NaLiSeO4 (space group I-4); MACE-MPA-0 (machine-learned potential); shear modulus (Hill average) 10.36 GPa; Young's modulus (Hill average) 28.09 GPa; elastic constant C11 53.53 GPa; elastic constant C12 26.74 GPa; elastic constant C13 27.17 GPa; elastic constant C33 33.48 GPa
AgY2 (space group P4/mmm); PET-MAD-S 1.6 (machine-learned potential); shear modulus (Hill average) 24.55 GPa; Young's modulus (Hill average) 63.41 GPa; elastic constant C11 78.05 GPa; elastic constant C12 35.80 GPa; elastic constant C13 38.32 GPa; elastic constant C33 75.36 GPa
monoclinic HfO2 (space group P21/c), at 6 GPa; PET-OMAD-S (machine-learned potential); shear modulus (Hill average) 116.7 GPa; Young's modulus (Hill average) 293.2 GPa; Poisson's ratio (Hill average) 0.256; longitudinal speed of sound in a polycrystal 5.772 km/s; transverse speed of sound in a polycrystal 3.304 km/s; elastic Debye temperature 492.9 K; vs experimental value: HfO2 (P21/c) at ambient pressure: shear modulus = 109.2 GPa (powder, sonic resonance at room temperature), Young's modulus = 283.6 GPa (powder, sonic resonance at room temperature), Debye temperature = 484 K (polycrystal, from elastic constants, from sonic-resonance elastic moduli); HfO2 (phase not stated) at ambient pressure: Poisson's ratio = 0.25 (bulk value)
ordered Sn0.125Si0.875 (space group R3); GGA-PBEsol; shear modulus (Hill average) 52.23 GPa; Young's modulus (Hill average) 127.7 GPa; elastic constant C11 147.2 GPa; elastic constant C12 41.84 GPa; elastic constant C13 46.52 GPa; elastic constant C33 127.8 GPa
HgIn2TeSe3 (space group Cm); GGA-PBEsol; shear modulus (Hill average) 15.17 GPa; Young's modulus (Hill average) 39.31 GPa; highest zone-centre vibration of the computed cell 201.0 cm⁻¹; energy of mixing from HgIn2Se4 and HgIn2Te4 in the P-42m structure 3.974 meV/atom; Poisson's ratio (Hill average) 0.296; longitudinal speed of sound in a polycrystal 2.884 km/s
ordered Sc0.5In0.5N (space group R-3m); PET-OMAD-S (machine-learned potential); shear modulus (Hill average) 113.1 GPa; Young's modulus (Hill average) 281.6 GPa; elastic constant C11 358.4 GPa; elastic constant C12 108.5 GPa; elastic constant C13 94.50 GPa; elastic constant C33 346.1 GPa
AlInSbBi (space group Pmm2); DFT-LDA; shear modulus (Hill average) 21.23 GPa; Young's modulus (Hill average) 55.21 GPa; Poisson's ratio (Hill average) 0.300; longitudinal speed of sound in a polycrystal 3.518 km/s; transverse speed of sound in a polycrystal 1.880 km/s; elastic Debye temperature 195.6 K
ScZr3C (space group Pm-3m); MACE-MPA-0 (machine-learned potential); shear modulus (Hill average) 53.66 GPa; Young's modulus (Hill average) 138.3 GPa; elastic constant C11 166.6 GPa; elastic constant C12 80.04 GPa; elastic constant C44 61.97 GPa; Poisson's ratio (Hill average) 0.288
HfZr2Ru3 (space group P4/mmm); MACE-MPA-0 (machine-learned potential); shear modulus (Hill average) 77.84 GPa; Young's modulus (Hill average) 205.9 GPa; elastic constant C11 338.1 GPa; elastic constant C12 119.8 GPa; elastic constant C13 121.5 GPa; elastic constant C33 338.1 GPa
Sc2InAlN4 (space group P2/m); GGA-PBEsol; shear modulus (Hill average) 129.6 GPa; Young's modulus (Hill average) 323.2 GPa; Poisson's ratio (Hill average) 0.246; longitudinal speed of sound in a polycrystal 8.378 km/s; transverse speed of sound in a polycrystal 4.860 km/s
Cd2Si2AsSb3 (space group C2); GGA-PBEsol; shear modulus (Hill average) 25.60 GPa; Young's modulus (Hill average) 66.40 GPa; highest zone-centre vibration of the computed cell 349.1 cm⁻¹; Poisson's ratio (Hill average) 0.297; longitudinal speed of sound in a polycrystal 4.081 km/s; transverse speed of sound in a polycrystal 2.193 km/s
Pb2MgSnTe4 (space group R3m); PET-MAD-S 1.6 (machine-learned potential); shear modulus (Hill average) 20.38 GPa; Young's modulus (Hill average) 52.25 GPa; elastic constant C11 62.53 GPa; elastic constant C12 26.01 GPa; elastic constant C13 30.17 GPa; elastic constant C33 61.21 GPa
In4GaN5 (space group R3m); PET-MAD-S 1.6 (machine-learned potential); shear modulus (Hill average) 58.11 GPa; Young's modulus (Hill average) 153.8 GPa; elastic constant C11 239.7 GPa; elastic constant C12 103.2 GPa; elastic constant C13 85.38 GPa; elastic constant C33 281.4 GPa
Ba3PbSbSe2Br (space group Immm); PET-OMAD-S (machine-learned potential); shear modulus (Hill average) 14.71 GPa; Young's modulus (Hill average) 38.55 GPa; highest zone-centre vibration of the computed cell 133.1 cm⁻¹; Poisson's ratio (Hill average) 0.310; longitudinal speed of sound in a polycrystal 3.075 km/s; transverse speed of sound in a polycrystal 1.612 km/s
Cs2KCoH6 (space group Fm-3m); MACE-MPA-0 (machine-learned potential); shear modulus (Hill average) 10.98 GPa; Young's modulus (Hill average) 28.44 GPa; elastic constant C11 34.70 GPa; elastic constant C12 17.46 GPa; elastic constant C44 12.90 GPa; Poisson's ratio (Hill average) 0.296
B3P2N (space group P3m1); PET-OMAD-S (machine-learned potential); shear modulus (Hill average) 130.3 GPa; Young's modulus (Hill average) 320.8 GPa; elastic constant C11 341.6 GPa; elastic constant C12 145.6 GPa; elastic constant C13 78.12 GPa; elastic constant C33 508.0 GPa